Calculated properties

With r2SCAN meta-GGA, we obtain for a (001) slab of SrPd2Ga2 [No. 129] an E_surf of 1.0 J m⁻². With r2SCAN meta-GGA, we obtain for a (103) slab of LuFe2Si2 [No. 139] an E_surf of 1.7 J m⁻². Calculations on a (12-32) slab of Sr4ZrO6 [No. 167] with r2SCAN meta-GGA yield an E_surf of 1.0 J m⁻². Calculations on SrZnO2 [No. 62] with HSE06 hybrid DFT yield a theoretical minimum direct band gap of 3.90 eV. Measurements on SrZnO2 (Pnma) find a band gap of 3.95 eV (nanostructure, optical absorption edge). Calculations on CdAsP [No. 33] with HSE06+D3 yield a formation enthalpy of -0.1 eV/atom. Calculations on Zn2Co3O8 [P63mc] with r2SCAN meta-GGA yield an elastic shear modulus of 69 GPa and a modulus of elasticity in tension of 184 GPa. Calculations on La5Ta2O12 [No. 12] with r2SCAN meta-GGA yield a theoretical density of 6.98 g/cc, a decomposition energy (negative if stable) of 38 meV/atom and a cohesive energy of 7.23 eV/atom. With r²SCAN+U, we obtain for Gd2Ni2O5 [No. 46] a theoretical density of 7.59 g/cc and a decomposition energy (negative if stable) of 152 meV/atom. Calculations on Co14Cu [P42/mnm] with r2SCAN meta-GGA yield a maximum atomic magnetic moment μ_max of 2.03 Bohr magnetons, a J_s of 1.84 T, an abs(P(E_F)) of 74 % and a min(E_non-FM) − E_FM of 135 meV per magnetic atom. With r2SCAN meta-GGA, we obtain for CuZr7O16 [No. 1] a maximum atomic magnetic moment μ_max of 1.00 Bohr magnetons, a J_s of 0.00 T and a min(E_non-FM) − E_FM of -2 meV per magnetic atom. With r²SCAN+U, we obtain for a (010) slab of VO [No. 59] (on: cation) an adsorption energy of atomic hydrogen on a metal or metalloid cation of 0.04 eV, an OH adsorption energy (ΔE_ads) at a cationic metal or metalloid center of -1.13 eV and a ΔE_ads(H) − ΔE_ads(OH) at a metal or metalloid site of 1.17 eV. Calculations on La4MgMo2O12 [No. 148] with r²SCAN+U yield a magnetic moment per atom of 0.0 μB/atom. With r2SCAN meta-GGA, we obtain for a neutral missing Pt atom (v_Pt) in Pt3Si4 [No. 12] (platinum chemical potential at its upper limit) a formation energy E_f of 1.8 eV. With r2SCAN meta-GGA, we obtain for a (011) slab of Hf3InN [No. 63] an E_surf of 1.8 J m⁻². Calculations on the (110) surface of zinc-blende ZnS [F-43m] with HSE06, as a correction to r²SCAN+rVV10 yield an IP (HSE06) of 6.76 eV and an EA (HSE06) of 3.33 eV. In the lab, it shows an ionisation energy of 7.5 eV ((110) face, photoemission) and an electron affinity of 3.8 eV ((110) face, photoemission ionisation energy minus band gap). With r2SCAN meta-GGA, we obtain for Li2Nb4O11 [No. 15] an energy of the self-trapped electron level below the conduction band edge of 0.88 eV, a self-trapping energy of the electron polaron of 0.18 eV and a self-trapping energy of a metal- or metalloid-centered electron polaron of 0.18 eV. Calculations on interstitial Na in AgIn2AsS2 [I-4m2] with the study of a defect (r²SCAN+rVV10, against HSE06's band edges) yield a formation energy of the defect with the Fermi level at mid-gap, under growth conditions that favour it of 0.90 eV and a formation energy of the interstitial with the Fermi level at midgap, referenced to the pure element of -1.21 eV. With r²SCAN+rVV10, we obtain for CdIn4As4S [No. 160] a mean atomic volume of 28 Å3/atom. Calculations on BiCuP2Te6 [No. 148] with r²SCAN+rVV10 yield an elastic shear modulus of 13 GPa and a modulus of elasticity in tension of 33 GPa. Calculations on a (10-2) slab of Hf3Ni7 [No. 2] (without spin polarization) with r2SCAN meta-GGA yield an E_surf of 2.4 J m⁻². With r2SCAN meta-GGA, we obtain for Pr2W3O12 [No. 15] an elastic shear modulus of 34 GPa and a modulus of elasticity in tension of 87 GPa. With the study of doping limits (r²SCAN, against HSE06's band edges), we obtain for Sr3Al2O6 [I4/mmm] an n-type Fermi-level limit below E_C of 0.62 eV and a p-type pinning energy relative to the VBM of 0.41 eV. With r2SCAN meta-GGA, we obtain for a (001) slab of Ni3Pt4Zn [No. 139] a work function Φ of 4.3 eV. With r2SCAN meta-GGA, we obtain for the (001) surface of GdCo4Sn6 [I-42m] (remark: on (001), with the saddle 0.29 eV below the gas) a r2SCAN activation energy for H2O dissociation from the gas phase of 0.00 eV.